DFT results

PtPd₃Co₄ (space group I4/mmm, tetragonal) by rMS-RPBEl -> magnetic moment 1.14 μB per atom
WV₂O₆ (space group C2, monoclinic), ferromagnetic (110) planes stacked antiferromagnetically by DFT-r2SCAN (remark: doubtful: it includes the strain energy of another functional's geometry) -> ΔE with respect to the FM-initialized state 90.72 meV per V atom
CoB2O4 (space group C2/c), spins up-up-down-down by PBEsol+U -> magnetic moment 0.00 μB per atom
Y2CoWO6 (space group R-3) by DFT-PBEsol (remark: doubtful) -> maximum local spin moment 1.932 μ_B, average DOS within approximately ±0.2 eV of the Fermi level 0.595 states/eV per atom, spin polarization around the Fermi energy -15.55 %
Mn₂Rh₃Ge (space group P3̄m1, trigonal), at 9 GPa by DFT-PBEsol -> relative change in volume ΔV/V0 -3.707 %
GeSe (space group P6₃mc, hexagonal) by HSEsol -> calculated bandgap 1.10 eV [experimental value: GeSe (Pnma): band gap = 1.08 eV (powder, optical reflectance)]
In₂AlGa₂P₄As (space group Cm, monoclinic), under uniaxial strain of -2.4% in the [100] direction by DFT-HSE06 -> a-axis lattice constant 20.31 Å, cell parameter along the b axis 4.014 Å, unit-cell edge length c 5.737 Å, calculated density 4.384 g/cc, mean nearest-neighbour (NN) spacing 2.397 Å, minimum first-shell coordination distance d_min of In 2.525 Å
Nb₅Ni (space group Cmmm, orthorhombic), under uniaxial strain of -2% in the [001] direction by SOGGA -> average DOS within approximately ±0.2 eV of the Fermi level 1.026 states/eV per atom
Hf6SiGe5 (space group C2) by DFT-r2SCAN -> average DOS within approximately ±0.4 eV of the Fermi level 0.319 states/eV per atom
CsRbLa₂O₄ (space group P6̄m2, hexagonal), under uniaxial strain of -3% in the [11̄00] direction by rMGGAC -> photon energy at which the absorption coefficient reaches 10 μm⁻¹ 4.869 eV, reflectance R at λ = 589 nm 10.42 %, index of refraction at 589 nm 1.954, imaginary part of the refractive index at 589 nm 0.000, index of refraction at 193 nm 2.322, imaginary part of the refractive index at 193 nm 0.710
TiNbSn₂As₂ (space group P4mm, tetragonal) by DFT-PBEsol -> c33 239.7 GPa, c44 42.94 GPa, Hill-averaged Poisson ratio 0.277, longitudinal wave velocity of the polycrystalline aggregate 5.100 km s⁻¹, polycrystalline shear wave velocity 2.832 km s⁻¹, ΘD (elastic) 349.5 K
Zr₃Se (space group Cmcm, orthorhombic), under uniaxial strain of +4.5% in the [010] direction by DFT-HSE06 -> average DOS within approximately ±0.2 eV of the Fermi level 0.512 states/eV per atom, strain-induced change in total energy 20.84 meV per atom, σ (uniaxial, tension positive) 6.680 GPa
Ni₆CuAu (space group P2/m, monoclinic) by DFT-r2SCAN -> spin polarization around the Fermi energy -64.43 %, maximum local spin moment 0.694 μ_B
Be₂F₃I (space group Cm, monoclinic) by HSE06+BSE -> binding energy Eb of the lowest-energy direct exciton 1.524 eV, lowest dipole-allowed exciton energy 4.749 eV, refractive index at λ = 589 nm from the Bethe–Salpeter equation 1.652
Na₂ZnSiSe₄ (space group I4̄, tetragonal), at 4 GPa by PET-OMAD-S+D3(BJ) (machine-learned potential) (remark: doubtful: it relaxed to a cell whose proportions differ from the given one's by over 8%) -> volume per atom 20.9 Å³/atom
Ru2CoPt4Cu (space group P4/mmm), -1.5% biaxial strain in the (001) plane by PET-OMat-S (machine-learned potential) -> volume per atom 14.0 Å³/atom
MgNi5Sn (space group P4/mmm) by PET-OMat-S (machine-learned potential) -> formation enthalpy -0.03 eV/atom
V₂Al (space group I4/mcm, tetragonal) by PET-OMat-S (machine-learned potential) -> formation enthalpy 0.07 eV/atom
Rb₃Nb₂S₁₁ (space group C2/c, monoclinic), keeping the K₃Nb₂S₁₁ lattice by DFT-r2SCAN (remark: doubtful) -> reciprocal of the direction-averaged inverse hole effective mass 8.363 m₀
Ca₃Fe₂O₅I₂ (space group I4/mmm, tetragonal) by DFT-PBEsol (remark: doubtful: two programs disagree under PBEsol) -> average DOS within approximately ±0.4 eV of the Fermi level 0.412 states/eV per atom
BaAl₂ZrO₆ (space group P2₁/c, monoclinic) by DFT-PBEsol -> volume per atom 13.6 Å³/atom
Fe₉Co₂Mn (space group P4/mmm, tetragonal) by DFT-HSE06 -> magnetic moment 2.81 μB per atom
W₅Ta₄Co (space group P4/mmm, tetragonal) by DFT-PBEsol -> calculated density 17.80 g/cc, mean nearest-neighbour (NN) spacing 2.724 Å, a-axis lattice constant 3.192 Å, unit-cell edge length c 15.58 Å, avg. 1NN shell distance (W site) 2.742 Å
Sn2Pb2SSe3 (space group P3m1), at 4.5 GPa by DFT (LDA) -> calculated bandgap 0.35 eV